DFT results

AlWO4 in C2/m, monoclinic; AFQMC on the volume (with the RPA's size correction); volume from auxiliary-field quantum Monte Carlo: 9.88 Å³/atom; AFQMC volume correction: -0.2 %; AFQMC bulk modulus: 266 GPa [experiment: volume 9.78 Å³/atom (diffraction)]